Computed values

| Compound | Symmetry | System | Functional | Remark | Result | experiment |
|---|---|---|---|---|---|---|
| trigonal HfSeS | P-3m1 | 4 + 4 superlattice | PBE+D3(BJ) | - | volume 22.9 Å³ per atom | - |
| orthorhombic Mo2W2NbTa | Aem2 | 2 + 2 superlattice | SevenNet-l3i5 (machine-learned potential) | - | formation energy -0.11 eV per atom | - |
| InTe | - | 2D sheet, two layers, parallel, Te over Te | PBEsol+D3 | - | binding energy of the two layers 0.170 J/m² | - |
| CsLaZr2O6 | Amm2 | - | r2SCAN | - | hole mass (harmonic mean over directions) 1.408 m_e | - |
| trigonal NiCoFe | P3m1 | - | MACE-MPA-0 (machine-learned potential) | - | shear modulus (Hill average) 65.64 GPa; Young's modulus (Hill average) 173.6 GPa; elastic constant C11 278.2 GPa; elastic constant C12 114.2 GPa; elastic constant C13 92.36 GPa; elastic constant C33 309.9 GPa | NiCoFe (Fm-3m): shear modulus = 60 GPa (polycrystal), Young's modulus = 162 GPa (polycrystal) |
| tetragonal PtInNb6 | P-4m2 | 2 + 2 superlattice | PBEsol | - | volume 17.5 Å³ per atom | - |
| tetragonal SnSi2 | I41/amd | - | GFN1-xTB (tight binding) | - | volume 25.0 Å³ per atom | - |
| ScNbO4 | Cmmm | - | PBE0 | - | calculated band gap 4.33 eV | ScNbO4 (monoclinic wolframite-type, P2/c): band gap = 4.8 eV (powder, UV-vis diffuse reflectance) |
| rhombohedral NiPdCoFe | R3m | - | r2SCAN | - | density of states within about 0.4 eV of the Fermi level 1.051 states/eV per atom; spin polarisation near the Fermi level -72.81 %; largest spin moment on one atom 3.086 μB | - |
| Tl2PbGeTe2 | - | 2D sheet | LDA (VWN) | - | density of states within about 0.2 eV of the Fermi level 0.065 states/eV per atom | - |
| KTlPb2I6 | Amm2 | 1 + 1 superlattice | PBEsol | doubtful | hole mass (harmonic mean over directions) 0.600 m_e | - |
| InGaAl2P4 | Pm | 2 + 2 superlattice | LDA | - | hole mass (harmonic mean over directions) 0.341 m_e | - |
| GeBrI | - | 2D sheet, two layers, turned 180°, I over Ge | LDA | - | binding energy of the two layers 0.148 J/m² | - |
| InGaS2 | - | sheet, two layers, turned 180°, S over a hollow | PBE+D3(BJ) | - | binding energy of the two layers 0.283 J/m² | - |
| tetragonal ordered Mg0.5Zn0.5O | P-4m2 | - | PBEsol | - | volume 11.8 Å³ per atom | - |
| orthorhombic Hg2Cd2S3Se | Pmm2 | 2 + 2 superlattice | PBE | - | formation energy -0.38 eV per atom | - |
| wurtzite GaP | P63mc | - | PBE | - | density 4.011 g/cm³; mean distance to the nearest neighbour 2.381 Å; lattice constant a 3.880 Å; lattice constant c 6.394 Å; mean distance from Ga to its 4 nearest neighbours 2.383 Å | GaP (P63mc): a = 3.839, c = 6.34 Å (nanostructure, powder X-ray diffraction); GaP (zincblende, F-43m): density = 4.13 g/cm³ (300 K) |
| MoVSe4 | P-6m2 | - | r2SCAN | - | net magnetic moment 0.17 μB per atom | - |
| InAuSe2 | - | 2D sheet, two layers, turned 180°, Au over In | PBE+D3(BJ) | - | density of states within about 0.2 eV of the Fermi level 0.139 states/eV per atom; binding energy of the two layers 0.373 J/m² | - |
| PtSe2 | - | 2D sheet, two layers, turned 180°, Se over a deeper Se | HSEsol | doubtful | electron affinity 4.44 eV | - |
| K4BrClI2 | Cm | 1 + 1 superlattice | LDA | - | volume 34.4 Å³ per atom | - |
| rhombohedral WCs2Br3Cl3 | R3m | 1 + 1 superlattice | PBEsol | - | formation energy -1.33 eV per atom | - |
| ZrSe2 | P-3m1 | - | PBE+D3(BJ) | - | volume 24.3 Å³ per atom | - |
| TaVCN | Pmm2 | 2 + 2 superlattice | revTPSS | - | density of states within about 0.4 eV of the Fermi level 0.573 states/eV per atom | - |
| triclinic Li4TeSeO6 | P1 | 2 + 2 superlattice | WC | doubtful: it includes the strain energy of another functional's geometry | formation energy -1.56 eV per atom | - |
| tetragonal NiPtFe2 | P4/mmm | - | EAM (force field) | - | bulk modulus 173 GPa | - |
| tetragonal AlRu2Ti | P4/mmm | - | PBE | - | volume 14.1 Å³ per atom | - |
| WS2 | - | sheet | PBE+D3(BJ) | - | electron affinity 3.76 eV | - |
| cubic TiBaO3 | Pm-3m | - | PBE | doubtful | hole mass (harmonic mean over directions) 1.295 m_e | - |
| MoSTe | - | 2D sheet, two layers, turned 180°, S over Te | optB88-vdW | doubtful | work function 3.63 eV | - |
| GeSi3 | P3m1 | - | MACE-MPA-0 (machine-learned potential) | - | volume 21.2 Å³ per atom | - |
| trigonal MoNbCSi | P3m1 | - | LDA | doubtful: it includes the strain energy of another functional's geometry | formation energy -0.24 eV per atom | - |